{"compound": "Ge₉Pb", "space_group": "R3m", "method": "SevenNet-0 (machine-learned potential)", "compression modulus [GPa]": 40}
{"compound": "AlBiFe₂O₆", "space_group": "R3", "method": "MACE-MPA-0 (machine-learned potential)", "compression modulus [GPa]": 155}
{"compound": "Hf₂O₆Th", "space_group": "P3̄1m", "method": "PBEsol", "compression modulus [GPa]": 173}
{"compound": "Y2InN3", "space_group": "P-3m1", "method": "LDA", "compression modulus [GPa]": 183}
{"compound": "AlCuPt₂", "space_group": "I4̄m2", "method": "PBEsol", "compression modulus [GPa]": 214}
{"compound": "La2CuGa", "space_group": "P4/mmm", "method": "MACE-MPA-0 (machine-learned potential)", "compression modulus [GPa]": 48}
{"compound": "PtRu₃", "space_group": "Pm3̄m", "system": "with the lattice vectors of Fe₃Pt", "method": "PBEsol", "compression modulus [GPa]": 540}
{"compound": "AgCs₂K₃O₂Te", "space_group": "P4̄m2", "method": "MACE-MPA-0 (machine-learned potential)", "compression modulus [GPa]": 21}
{"compound": "Al₃AsP₂", "space_group": "Cm", "method": "PBEsol", "compression modulus [GPa]": 82}
{"compound": "Lu2Si2O7", "space_group": "P21/m", "method": "PBEsol", "compression modulus [GPa]": 118}
{"compound": "C₂FeNiO₆", "space_group": "R3̄", "method": "MACE-MPA-0 (machine-learned potential)", "remark": "not the ground state", "compression modulus [GPa]": 114}
{"compound": "AlCMn₂Sc", "space_group": "P4/mmm", "system": "spin-polarized, FM", "method": "PBEsol", "compression modulus [GPa]": 164}
{"compound": "N₄NbTa₂Zr", "space_group": "Cmmm", "method": "SevenNet-l3i5 (machine-learned potential)", "compression modulus [GPa]": 307}
{"compound": "half-Heusler TbNiSb", "space_group": "F-43m", "method": "PET-OMat-S (machine-learned potential)", "compression modulus [GPa]": 95}
{"compound": "AlBNSb", "space_group": "R3m", "method": "PET-OMAD-S (machine-learned potential)", "compression modulus [GPa]": 123}
{"compound": "Cd₇Se₂Te₅", "space_group": "R3m", "method": "Stillinger-Weber (force field)", "compression modulus [GPa]": 46}
{"compound": "C₃NZr₄", "space_group": "Pm3̄m", "method": "r2SCAN", "compression modulus [GPa]": 240}
{"compound": "CHf₃N₄V₂", "space_group": "R3̄m", "method": "PET-OMat-S (machine-learned potential)", "compression modulus [GPa]": 240}
{"compound": "Hg7S4Se3", "space_group": "R3m", "method": "Stillinger-Weber (force field)", "compression modulus [GPa]": 61}
{"compound": "AsIn₂Sb", "space_group": "P4̄m2", "method": "SevenNet-l3i5 (machine-learned potential)", "compression modulus [GPa]": 41}
{"compound": "Rh", "space_group": "Fm-3m", "measured": "bulk modulus = 264 GPa (fcc, ultrasound)", "method": "PBE", "compression modulus [GPa]": 253}
{"compound": "BiGaO3", "space_group": "Pm-3m", "method": "MACE-MPA-0+D3(BJ) (machine-learned potential)", "compression modulus [GPa]": 192}
{"compound": "Co₄Ge₃Ni₄Si₅", "space_group": "Pm", "method": "MACE-MPA-0 (machine-learned potential)", "compression modulus [GPa]": 167}
{"compound": "Hf3TiN4", "space_group": "Pm-3m", "method": "PBEsol", "compression modulus [GPa]": 292}